DFT results

fluorite-type lanthanum dihydride in Fm$\bar{3}$m, neutral lanthanum vacancy defect, 48-site supercell; GGA-PBEsol; near-Fermi-level density of states (DOS, window half-width ≈ 0.4 eV) 0.294 states/eV per atom
Sc2Te3, As substituting for Te (6-fold site) in a sheet, 8.33% As; revTPSS (remark: doubtful: the moment doesn't fit the electron count, so bands are partly filled on this k-mesh); net magnetic moment of the simulation cell (spin only) 0.556 Bohr magnetons; largest atomic spin magnetic moment 0.055 Bohr magnetons
VCoNiSi6 in I4mm, (100) surface, 5.4 Å film; r²SCAN (remark: doubtful: the cell's symmetry or starting geometry may have kept it from a lower structure); E$_{vac}$ − E$_F$ 4.71 eV
Pb2ZrTiO6 in P4mm, In substituting for Pb, 1 in 6; HSE; computed widest band gap in the vicinity of the Fermi level 1.436 eV; computed HOMO-LUMO energy gap ΔE$_{HL}$ 1.436 eV; net magnetic moment of the simulation cell (spin only) 1 Bohr magnetons; largest atomic spin magnetic moment 0.175 Bohr magnetons
Na$_4$Fe$_3$ZnAs$_4$ in Pmm2, substitutional lead on the arsenic site (next to 3 Fe and 1 Zn), 25% Pb substitution; WC; near-Fermi-level density of states (DOS, window half-width ≈ 0.4 eV) 0.635 states/eV per atom; near-E$_F$ spin polarization -28.22 %; net magnetic moment of the simulation cell (spin only) 7.765 Bohr magnetons; largest atomic spin magnetic moment 2.522 Bohr magnetons
CeCuBi in F-43m, (110) surface, 4.8 Å film; GGA-PBE; E$_{surf}$ 0.80 J m⁻²
ordered ZnIn$_{0.5}$Ga$_{1.5}$O$_4$ in R$\bar{3}$m, neutral lithium at an interstitial site, 28-site supercell; revTPSS; computed widest band gap in the vicinity of the Fermi level 1.672 eV; computed HOMO-LUMO energy gap ΔE$_{HL}$ 0.000 eV
Hf3C2N in I4/mmm, (001) surface, 20.6 Å film; GGA-PBEsol; E$_{vac}$ − E$_F$ 3.42 eV
copper, thin (0001)-oriented layer, approx. thickness 14 Å, Co instead of the outermost Cu; DFT-LDA; computed electronic band gap 0.00 eV
Zn$_6$Se$_2$STe$_3$ in P31m; GGA-PBE; effective mass of electrons 0.09 m_e
α-quartz silicon dioxide in P3$_1$21, (0001) surface, 7.3 Å thick film; HSE06@PBE; E$_{vac}$ − E$_{CBM}$ 4.34 eV; vs observed: SiO2 (phase not stated): electron affinity 0.9 eV
CoAu$_3$ in Pm$\bar{3}$m, neutral cobalt vacancy defect, 32-site supercell; GGA-PBEsol; mean radial displacement of the defect's first coordination shell (positive outward) -0.010 angstrom; maximum displacement of a host atom from its unrelaxed position 0.010 angstrom
BP, sheet; GGA-PBE; ionization potential 5.13 eV
CdO in Imm2, neutral O vacancy, under -1% of biaxial strain in the (110) plane, 32-atom cell; GGA-PBEsol; computed widest band gap in the vicinity of the Fermi level 1.093 eV; computed HOMO-LUMO energy gap ΔE$_{HL}$ 1.093 eV; vs observed: undoped CdO (Fm-3m): band gap 0.8 eV
In$_5$AlSb$_6$ in Pmm2, neutral antimony vacancy defect (site 2 of 4), 24-site supercell; GGA-PBEsol (remark: doubtful); net magnetic moment of the simulation cell (spin only) 0.087 Bohr magnetons; largest atomic spin magnetic moment 0.008 Bohr magnetons
BeAlB in F$\bar{4}$3m, (110) surface, 5.2 Å thick film; GGA-PBEsol; nearest-neighbor distance averaged over all atoms 2.092 angstrom; slab thickness between the outermost nuclei 3.639 angstrom; shortest interatomic distance 2.041 angstrom
PdNiSi$_2$ in P2$_1$/m, neutral interstitial nickel, 32-site supercell; GGA-PBE; maximum displacement of a host atom from its unrelaxed position 0.231 angstrom
CrB-type calcium monosilicide in Cmcm, substitutional gallium on the silicon site, 25% Ga substitution; GGA-PBEsol (remark: doubtful); doped-site bond distance d$_{avg}$, averaged over the 2 nearest neighbours 2.507 angstrom
B20 nickel monosilicide in P2$_1$3, substitutional copper on the nickel site, 6.25% Cu substitution; r²SCAN; unit cell dimension a 4.480 angstrom; doped-site bond distance d$_{avg}$, averaged over the 7 nearest neighbours 2.450 angstrom; relative change in mean atomic volume 0.942 %
CsRb3Cl2Br2 in I4/mmm; GGA-PBE (remark: doubtful); directional harmonic mean hole mass ⟨1/m$_h$*⟩⁻¹ 1.658 m_e
TiAu, (110) film, about 7 Å thick, with Pd for the outermost Au; DFT-LDA; near-Fermi-level density of states (DOS, window half-width ≈ 0.2 eV) 1.372 states/eV per atom; near-E$_F$ spin polarization 4.28 %; largest atomic spin magnetic moment 0.465 Bohr magnetons
clausthalite (lead(II) selenide), (001) surface, 18.5 Å thick film; SCAN; E$_{surf}$ 0.23 J m⁻²
B20 manganese monosilicide in P2$_1$3; DFT-LDA; near-Fermi-level density of states (DOS, window half-width ≈ 0.2 eV) 0.683 states/eV per atom; near-E$_F$ spin polarization -40.17 %; largest atomic spin magnetic moment 1.103 Bohr magnetons; vs observed: ordered moment 0.4 μB (cubic B20, for Mn, helimagnetic ordered state)
ZrSnSe$_4$ in Imma, neutral zirconium antisite on the tin site, 24-site supercell; GGA-PBE; near-Fermi-level density of states (DOS, window half-width ≈ 0.4 eV) 0.258 states/eV per atom